Task: estimate the HSE03 result for ScGa3O6 in R3, #146.
Answer: calculated band gap 4.84 eV

Q: What does PBE give for Sc6Al3InN10 in Amm2, #38?
A: The calculated band gap is 0.39 eV.

Task: estimate the RPBE result for a (11-20) slab of copper gallium ditelluride (CuGaTe2) in R-3m, #166 (film thickness 8.1 Å).
Answer: calculated band gap 0.00 eV
When bulk CuGaTe2 (chalcopyrite, I-42d) is measured, the band gap is 1.23 eV.

Q: What does PBE0@PBE give for a (010) slab of orthorhombic plumbous fluoride (film thickness 9.6 Å)?
A: The calculated band gap is 6.26 eV.
As measured, bulk PbF2 (Fm-3m) has a band gap of 5.84 eV (298 K, reflectance).

Task: estimate the PBE result for a (11-20) slab of B2AlAsSb2 in P3m1, #156 (film thickness 3.8 Å).
Answer: calculated band gap 1.04 eV

Task: estimate the PBEsol result for a (10-10) slab of α-silver gallate (film thickness 3.5 Å).
Answer: calculated band gap 0.00 eV
Measurements on bulk AgGaO2 (3-layer polytype, R-3m) find a band gap of 2.5 eV (powder, diffuse reflectance).

Q: What does PBE give for a (110) slab of cubic gallium monoarsenide (film thickness 8.2 Å)?
A: The calculated band gap is 1.10 eV.
In the lab, bulk GaAs (sphalerite, F-43m) shows a band gap of 1.43 eV (at Γ).

Task: estimate the HSE06 result for a nanosheet of boron nitride (BN) in P-6m2, #187 (2-layer-thick film).
Answer: calculated band gap 5.71 eV
In the lab, BN (P-6m2) shows an optical gap of 6.1 eV (film, 1 layer, 10 K, deep-UV reflectance and photoluminescence).

Q: What does r2SCAN give for ordered Al0.25Ga0.75N in P-43m, #215?
A: The calculated band gap is 2.79 eV.
In experiments on Al0.25Ga0.75N (alloy, amorphous), the optical gap is 4.1 eV (film, from transmission cutoff near 300 nm, UV-visible transmission).

Q: What does PBEsol give for Zr2TaC3 in I4/mmm, #139?
A: The calculated band gap is 0.00 eV.

Task: estimate the PBE0@PBE result for a sheet of β-GaS in P63/mmc (4 layers).
Answer: calculated band gap 3.12 eV
In the lab, GaS (beta-GaS, hexagonal layered, P63/mmc) shows a band gap of 2.44 eV (few layers, 10.3 nm, spectroscopic imaging ellipsometry).

Q: What does revPBE give for a (10-10) slab of hexagonal close-packed metallic silver (film thickness 9.9 Å)?
A: The calculated band gap is 0.00 eV.
Experiment gives bulk Ag (phase not stated) a band gap of 0 eV (a metal, no gap).

Task: estimate the RPBE result for the (110) surface of WGe2 in I4/mmm (11.7 Å film).
Answer: calculated band gap 0.00 eV

Q: What does TPSS give for sodium yttrium sulfide (NaYS2) in R-3m, #166?
A: The calculated band gap is 2.39 eV.
Experiment gives NaYS2 (R-3m) a band gap of 4.01 eV (doped, band edge in photoluminescence excitation).

Task: estimate the PBE result for a (100) slab of LaMnFeGe2 in I-4m2, #119 (film thickness 8.2 Å).
Answer: calculated band gap 0.00 eV

Q: What does HSE06@PBE give for the (10-11) surface of CaAl2Si2-type BaCd2As2 in P-3m1 (10.4 Å film)?
A: The calculated band gap is 0.89 eV.
When bulk BaCd2As2 (P-3m1) is measured, the band gap is 0.73 eV (powder, photoluminescence).